* α-BrNTi (Pmmn), Br-site S, 12.5% S: PBE+D3(BJ) (remark: doubtful: the moment doesn't fit the electron count, so bands are partly filled on this k-mesh) net magnetic moment of the simulation cell (spin only) 0.555 μB, maximum spin magnetic moment on a single atom 0.249 μB
* AsGaInSb (R3m): DFT (LDA) (remark: doubtful: it includes the strain energy of another functional's geometry) heat of formation -0.09 eV atom⁻¹
* Ta2TiC3 (Immm), (001) surface, 14.0 Å film: DFT-PBEsol surface energy γ 4.02 J m⁻²
* Al3As3Ga2Sb2 (P1), neutral antisite Al on the Sb sublattice (next to 3 Al and 1 Ga), 30-atom cell: DFT-PBE (remark: doubtful: the moment doesn't fit the electron count, so bands are partly filled on this k-mesh) net magnetic moment of the simulation cell (spin only) 0.667 μB, maximum spin magnetic moment on a single atom 0.060 μB
* NbSiTa (P3m1): MACE-MPA-0 (machine-learned potential) VRH shear modulus G 26.83 GPa, aggregate Young's modulus Y (VRH) 75.94 GPa, elastic stiffness coefficient c11 171.0 GPa, elastic stiffness coefficient c12 110.6 GPa, elastic stiffness coefficient c13 156.2 GPa, elastic stiffness coefficient c33 259.7 GPa
* SnHfN2 (Ima2): DFT (LDA) lattice parameter along the a axis 5.924 Å, b-axis lattice constant 7.922 Å, lattice parameter c 5.515 Å, crystallographic density D_x 8.347 g/cc, average distance from each atom to its closest neighbor 2.064 Å, mean separation ⟨d⟩ between hafnium and its 4 closest neighbors 2.037 Å
* alpha-Cl2Mg, two-dimensional structure, 4 layers: DFT-r2SCAN ionization potential 8.44 eV
* hcp Ni (P63/mmc), (11-20) surface, 7.5 Å film: DFT-PBEsol (remark: doubtful: it includes the strain energy of another functional's geometry) surface energy γ 2.63 J m⁻² [measured: Ni (Fm-3m): mean surface energy 1.94 J/m² (at melting point, in vacuum, zero creep)]
* MoS2, two-dimensional structure: DFT-PBEsol ionization potential 5.96 eV
* Al6NbTi (C2/m), Al-site Zn (next to 8 Al, 1 Nb and 3 Ti), 16.7% Zn: DFT-PBEsol electronic DOS in a window of about ±0.4 eV centered on the Fermi energy 0.431 states/eV per atom
* filled skutterudite LaOs4P12 (Im-3), As substituting for P, 1 in 24: DFT-PBEsol (remark: doubtful) electronic DOS in a window of about ±0.4 eV centered on the Fermi energy 0.236 states/eV per atom
* CoRh2O4 (Fd-3m): DFT (LDA) maximum spin magnetic moment on a single atom 2.262 μB [measured: ordered moment 3.11 μB (cubic spinel, for Co, 4 K, neutron powder diffraction)]
* AlO3Sc (R3c), neutral vacancy on the O sublattice, 70-atom cell, from the pure elements: RPBE (remark: doubtful: it includes the strain energy of another functional's geometry) formation enthalpy 6.33 eV
* AsCoPd (Pnma), (010) surface plane, 7.4 Å film: DFT-PBEsol (remark: doubtful: it includes the strain energy of another functional's geometry) surface energy γ 1.68 J m⁻²
* C54 TiSi2 (Fddd), (010) surface, 6.1 Å film: DFT-PBEsol work function Φ 4.74 eV [measured: TiSi2 (Fddd): work function 3.95 eV]
* fct FePt, (101) surface plane, 17.5 Å film: WC magnetic moment per atom 1.62 μ_B/atom
* alpha-Ti (P63/mmc), (11-20) surface, 4.4 Å film: DFT-PBE surface energy γ 1.87 J m⁻² [measured: Ti (P63/mmc): mean surface energy 1.7 J/m²]
* CoFe5 (Cmmm), Co-site Ni, 11.1% Ni: DFT-PBE lattice parameter along the a axis 2.834 Å, b-axis lattice constant 4.016 Å, lattice parameter c 12.07 Å, avg. dopant–NN distance (8 neighbors) 2.472 Å, ΔV_atom/V_atom 0.018 %
* Li3NaNb2O12Ta2 (Cm): DFT-PBE mean separation ⟨d⟩ between lithium and its 4 closest neighbors 2.064 Å, mean separation ⟨d⟩ between sodium and its 4 closest neighbors 2.267 Å
* CRu2Si (P2_1), (100) surface plane, 4.4 Å film: DFT-PBEsol average distance from each atom to its closest neighbor 2.048 Å, geometric slab thickness excluding atomic radii 2.911 Å, smallest interatomic separation 1.931 Å
* HfO8Zr3 (Pmm2), neutral vacancy on the O sublattice (site 6 of 6), 24-atom cell: DFT-r2SCAN calculated largest energy gap near the Fermi level 2.749 eV, calculated ε(lowest unoccupied) − ε(highest occupied) 1.235 eV
* AuNa3S2 (R-3c): PBE+D3(BJ) calculated largest energy gap near the Fermi level 2.447 eV, calculated ε(lowest unoccupied) − ε(highest occupied) 2.447 eV
* InN2Sc (P3m1), (11-20) surface plane, 7.1 Å film: DFT-r2SCAN surface energy γ 1.61 J m⁻²
* zinc-blende GaBi (F-43m), In substituting for Ga, 1 in 16: PBEsol+D3 electronic DOS in a window of about ±0.4 eV centered on the Fermi energy 0.107 states/eV per atom
* GeS2Se2Sn (Pm), two-dimensional structure, 1 layer: vdW-DF-cx (remark: doubtful) electron affinity (EA) 5.48 eV
* YTi2Ga4 (I4/mmm), neutral Ga vacancy, 28-atom cell, from the pure elements: DFT (LDA) formation enthalpy 2.35 eV
* O4SiSn (Cmmm), neutral vacancy on the O sublattice (4-fold site), 24-atom cell, from the pure elements: SevenNet-l3i5 (machine-learned potential) formation enthalpy 3.20 eV
* HfSiO4 (Cmmm), (010) surface, 12.9 Å film: DFT (LDA) average distance from each atom to its closest neighbor 1.834 Å, geometric slab thickness excluding atomic radii 12.23 Å, smallest interatomic separation 1.728 Å
* Ag (Fm-3m): DFT-PBE (remark: doubtful) electronic DOS in a window of about ±0.2 eV centered on the Fermi energy 0.275 states/eV per atom
* Ge2SiSn (R3m), Ge-site C (next to 1 Si and 3 Sn), 6.25% C: DFT-PBEsol lattice parameter along the a axis 4.070 Å, lattice parameter c 39.93 Å, avg. dopant–NN distance (4 neighbors) 2.185 Å, ΔV_atom/V_atom -3.675 %
* C2Ge2PbSn3 (R3m): DFT-PBEsol (remark: doubtful: the cell and its end members may not have kept one structure) ΔE_mix vs. R3m Pb2CGe and R3m Sn2CGe -52.37 meV/atom
* tetragonal γ-AlLiO2, (001) surface plane, 4.7 Å film: LAK electron affinity (EA) 2.41 eV